GLLB-SC predicts that zinc-blende BeSe (+1.6% biaxial strain parallel to (110)) has a computed smallest direct gap of 5.614 eV. In experiments on unstrained BeSe (zincblende, F-43m), the smallest direct gap is 5.5 eV (direct gap at zone centre).
rVV10 predicts that In2Al3PAs4 (space group No. 119) has a computed smallest direct gap of 0.855 eV.
evGW@r²SCAN gives Mg2PN3 (space group No. 36) a computed smallest direct gap of 6.611 eV.
AM05 gives Ba4Zr3PbO12 (space group No. 229) (-1.6% strain applied along the [111] axis) a computed smallest direct gap of 2.558 eV.
vdW-DF3-opt2 gives CaMg2Bi2 (space group P-3m1) (-0.75% biaxial strain in the (0001) plane) a computed smallest direct gap of 0.680 eV.
DFT-PBEsol gives BaTe3 (space group P-421m) (remark: doubtful: the cells may differ in a second way, such as a distortion that only some of them made, so their differences needn't come from the stated change) a computed smallest direct gap of 0.789 eV.
DD-r²SCANH gives CaPb2SnTe4 (space group No. 10) (+2.4% [001] uniaxial strain, lateral dimensions fixed) a computed smallest direct gap of 0.970 eV.
DSH gives Cu4TiTe4 (space group No. 121) (under 8 GPa) a computed smallest direct gap of 2.014 eV.
DFT-r2SCAN gives zinc-blende MgSe (+2.4% biaxial strain parallel to (111)) a computed smallest direct gap of 3.020 eV. In experiments on unstrained MgSe (zinc blende, F-43m), the band gap is 4.05 eV (300 K).
DFT-r2SCAN predicts that MgSiPBi (space group No. 24) has a computed smallest direct gap of 0.638 eV.
DFT-PBEsol predicts that BaSbO3 (space group R-3) (-0.75% biaxial strain in the (11-20) plane) has a computed smallest direct gap of 1.681 eV. When unstrained BaSbO3 (breathing-distorted cubic perovskite, Fm-3m) is measured, the smallest direct gap is 2.54 eV (powder, 300 K, diffuse reflectance spectroscopy).
DFT-r2SCAN predicts that InGa2Al3P6 (space group P-4m2) has a computed smallest direct gap of 1.944 eV.
HISS predicts that Sb2Se3 (space group No. 11) has a computed smallest direct gap of 0.879 eV. Experiment gives Sb2Se3 (Pnma) a smallest direct gap of 1.22 eV.
DFT-HSE06 predicts that SrNiF6 (space group No. 166) (under 16 GPa) has a computed smallest direct gap of 4.062 eV.
r²SCAN+D4 gives MgGa2Se2Te2 (space group No. 1) a computed smallest direct gap of 2.099 eV.
optB86b-vdW predicts that FrLuS2 (space group No. 194) (at the lattice parameters of FrLuSe2) has a computed smallest direct gap of 1.884 eV.